Calculated properties

Li2CrSe2 (P-4m2) | DFT (PBEsol) | net magnetic moment 0.80 μB per atom
RhCo2 (P-3m1) | PBE+rVV10L | net magnetic moment 1.15 μB per atom
FeTaS4 (P-6m2) | DFT (PBE) | net magnetic moment 0.24 μB per atom
RbNiCl3 (P63/mmc), +1% uniaxial strain along [0001] | DFT (PBEsol) | net magnetic moment 0.40 μB per atom
CoAgCuAl (I-4m2), +2% biaxial strain in the (001) plane, other dimensions held | DFT (PBE) | net magnetic moment 0.00 μB per atom
La2RuGaO6 (P4/mmm), 3 GPa | DFT (PBEsol) | net magnetic moment 0.04 μB per atom
LaMn2Si2 (I4/mmm), under biaxial strain of +3% in the (001) plane | DFT (r2SCAN) | net magnetic moment 0.83 μB per atom [measured: LaMn2Si2 (I4/mmm): net moment = 0.688 μB/atom (give or take 0.08, the ferromagnetic component of a canted order, at 3 K, by neutron diffraction, on a powder)]
CrTiHfN3 (I4mm), +4.5% shear strain between [110] and [001] | DFT (r2SCAN) | net magnetic moment 0.38 μB per atom
VFeBr6, 2D sheet, +1.6% in-plane biaxial strain | DFT (PBEsol) (remark: not the ground state) | net magnetic moment 0.76 μB per atom
EuAl2Si2 (P-3m1), +1% uniaxial deformation along [0001] | WC | net magnetic moment 1.37 μB per atom [measured: unstrained EuAl2Si2 (P-3m1): saturation moment per atom = 1.4 μB (single crystal, in a saturating field, 2 K, SQUID magnetisation)]
CdFe2SiO6 (P-3m1) | DFT (PBE) | net magnetic moment 0.70 μB per atom
ZrVSe4 (Pc), (001)-plane biaxial strain: +1.6%, cell clamped out of plane | DFT (LDA) | net magnetic moment 0.17 μB per atom
Pd2Co2GeSi (P-6m2) | DFT (PBE) (remark: not the ground state) | net magnetic moment 0.37 μB per atom
GdBi2O4Br (P4/mmm) | PW91 | net magnetic moment 0.88 μB per atom
Cr3AgN (P-4m2) | DFT (r2SCAN) | net magnetic moment 0.00 μB per atom
antiperovskite ZnCo3C | SCAN | net magnetic moment 0.86 μB per atom
Na3FeO4 (Pmn21), under biaxial strain of -0.8% in the (001) plane | DFT (LDA) | net magnetic moment 0.38 μB per atom
Hf2TiVO8 (Cm), under biaxial strain of +1.2% in the (001) plane | DFT (PBEsol) | net magnetic moment 0.08 μB per atom
Zr2Ti2CrN5 (Immm) | DFT (PBEsol) | net magnetic moment 0.26 μB per atom
CrTiN2 (P4/mmm) | DFT (PBE) | net magnetic moment 0.62 μB per atom
WMo2ReS8 (P3m1) | PBE+D3(BJ) | net magnetic moment 0.02 μB per atom
Ta3VO8 (P2/m), under biaxial strain of +1% in the (001) plane | DFT (r2SCAN) | net magnetic moment 0.28 μB per atom
FeCoPdCu (Pmmm), under biaxial strain of +3% in the (001) plane | LAK | net magnetic moment 1.35 μB per atom
ZnNi2O4 (Fd-3m), moments aligned ferromagnetically | DFT (r2SCAN) | net magnetic moment 0.29 μB per atom
ilmenite TiFeO3 | DFT (r2SCAN) | net magnetic moment 0.80 μB per atom
LiCuFeF4 (P4122) | DFT (r2SCAN) | net magnetic moment 0.57 μB per atom
Nb2WMoO8 (C2/m), (100)-plane biaxial strain: +2.4%, cell clamped out of plane | RPBE | net magnetic moment 0.09 μB per atom
CoCu2Sn (P4mm) | WC | net magnetic moment 0.19 μB per atom
Ba4AgV3O12 (Im-3m) | PBE+U | net magnetic moment 0.00 μB per atom
MgFe2O4 (I41/amd), -0.8% uniaxial deformation along [100] | WC | net magnetic moment 0.00 μB per atom [measured: unstrained MgFe2O4 (spinel, Fd-3m): saturation moment per atom = 0.157 μB]
Rb3MnF6 (I4/mmm) | DFT (PBE) | net magnetic moment 0.40 μB per atom
Ni9Pt2Pd (P4/mmm) | DFT (LDA) | net magnetic moment 0.57 μB per atom